DFT results

The (100) surface of ScGe2 (space group Cmcm) (5.8 Å film) was studied in GGA-PBEsol, where its work function equals 4.05 eV.
Within HSE, the (0 1 0) face of ScMoB2 (space group No. 38) (4.9 Å film) is found to have a work function of 3.55 eV.
Within GW (G₀W₀@r2SCAN), Pb7SnS6Se2 (space group No. 10) is found to have a calculated maximum bandgap in the neighbourhood of the Fermi energy of 0.413 eV and a calculated energy of the lowest unoccupied state relative to the highest occupied state of 0.413 eV.
Ge4Si11C (space group No. 6) was studied in r²SCAN, where its a equals 6.576 angstrom, its lattice parameter b equals 3.799 angstrom and its cell length c equals 12.58 angstrom.
I substituting for Te in Pd2BiTe3 (space group P-3m1) (1 in 18) was studied in r²SCAN, where its ΔE_sub equals 0.24 eV.
Molybdenum on the tantalum site (MoTa) in TaIr2Cu (space group No. 123) (1 in 8) was studied in HSE, where its ΔE_sub equals 2.54 eV.
Within DFT-LDA, a freestanding sheet of Ti2ZrMoTe8 (space group No. 10) (1 layer) (remark: not the ground state; doubtful: the run may have ended in a false, metastable or unconverged electronic or spin state) is found to have a spin polarization around the Fermi energy of -0.33 % and a largest local magnetic moment (spin contribution) of 0.347 Bohr magnetons.
A (001) slab of ScNiAl2 (about 13 Å thick, with Ga for the outermost Al) was studied in DFT-LDA (remark: doubtful: the average over energy may be far from the value at the Fermi level itself, and can even change the other way), where its N(E) within ~0.2 eV of E_F equals 0.604 states/eV per atom.
Within MVS, a neutral scandium-site vacancy (VSc) in Sc2Fe3Ir (space group No. 166) (24-atom cell) is found to have a N(E) within ~0.4 eV of E_F of 0.693 states/eV per atom, a spin polarization around the Fermi energy of -47.62 %, a net spin magnetisation per cell of 28.19 Bohr magnetons and a largest local magnetic moment (spin contribution) of 2.825 Bohr magnetons.
Measurements on ZrS2 (P-3m1) find an ionisation energy of 6.9 eV (single crystal, (001) face, photoemission threshold). The (001) surface of ZrS2 (space group Fd-3m) (7.7 Å film) was studied in DFT-LDA, where its valence band maximum below the vacuum level equals 5.96 eV.
Within HSE, antimony on the zinc site (SbZn) (site 2 of 2) in alpha-Zn2SiO4 (1 in 12) (remark: doubtful: it includes the strain energy of another functional's geometry) is found to have a ΔE_sub of 4.32 eV.
Sb substituting for Ga (site 1 of 2) in hexagonal Ga2S3 (space group P61) (1 in 12) was studied in HSE, where its a equals 6.577 angstrom, its cell length c equals 18.66 angstrom, its average distance from the impurity site to the 4 nearest atoms equals 2.590 angstrom and its relative change in volume per atom equals 3.275 %.
A neutral mercury-site vacancy (VHg) (site 1 of 3) in ordered Hg0.6Zn0.4Se (space group No. 8) (30-atom cell, from the pure elements) was studied in r²SCAN (remark: doubtful), where its ΔE_f equals 1.88 eV.
In the lab, bulk GeO2 (rutile, P42/mnm) shows a band gap of 4.68 eV (10 K, optical absorption). The (0 1 0) face of GeO2 (space group No. 33) (10.8 Å film) was studied in GGA-PBEsol, where its calculated lowest direct bandgap equals 2.212 eV.
Within HSE, silicon on the arsenic site (SiAs) in Cs2RbAsF6 (space group No. 225) (1 in 4) is found to have a calculated maximum bandgap in the neighbourhood of the Fermi energy of 5.495 eV and a calculated energy of the lowest unoccupied state relative to the highest occupied state of 0.000 eV.
The (10-10) face of SrCa2MgAu4 (space group No. 166) (5.7 Å film) was studied in GGA-PBEsol (remark: doubtful), where its N(E) within ~0.2 eV of E_F equals 0.600 states/eV per atom.
The (0 1 0) face of TaNb2W2Mo (space group No. 38) (6.8 Å film) was studied in GGA-PBEsol, where its work function equals 4.79 eV.
Ge substituting for Ti in Ti2C (space group Fd-3m) (1 in 32) was studied in GGA-PBEsol, where its ΔE_sub equals 2.57 eV.
Within r²SCAN, a neutral gallium-site vacancy (VGa) (next to 1 In, 1 P and 2 Sb) in In3Ga3P4Sb2 (space group No. 1) (36-atom cell, from the pure elements) is found to have a ΔE_f of 2.19 eV.
Aluminum on the indium site (AlIn) (site 2 of 3) in In3B3P5As (space group No. 156) (1 in 9) was studied in r²SCAN, where its a equals 3.667 angstrom, its cell length c equals 18.91 angstrom, its average distance from the impurity site to the 4 nearest atoms equals 2.311 angstrom and its relative change in volume per atom equals -1.398 %.
The (1 0 0) face of LaCuCoP2 (space group No. 119) (5.9 Å film) was studied in rMS-RPBEl, where its N(E) within ~0.2 eV of E_F equals 0.528 states/eV per atom, its spin polarization around the Fermi energy equals -24.35 % and its largest local magnetic moment (spin contribution) equals 1.256 Bohr magnetons.
Within r²SCAN, the (0 0 1) face of CaCo4In6 (space group No. 121) (14.3 Å film) is found to have a N(E) within ~0.2 eV of E_F of 0.490 states/eV per atom, a spin polarization around the Fermi energy of 13.44 % and a largest local magnetic moment (spin contribution) of 1.818 Bohr magnetons.
Within HSE, the (1 0 0) face of LiAuS2 (space group No. 12) (13.4 Å film) is found to have a CBM depth below vacuum of 5.27 eV.
Within PBEsol+DMFT, Sr2MnFeO6 (space group P4/mmm) is found to have a maximum long-time d-shell magnetic moment in the paramagnetic phase of 3.594 Bohr magnetons and a max. instantaneous d moment of 3.777 Bohr magnetons.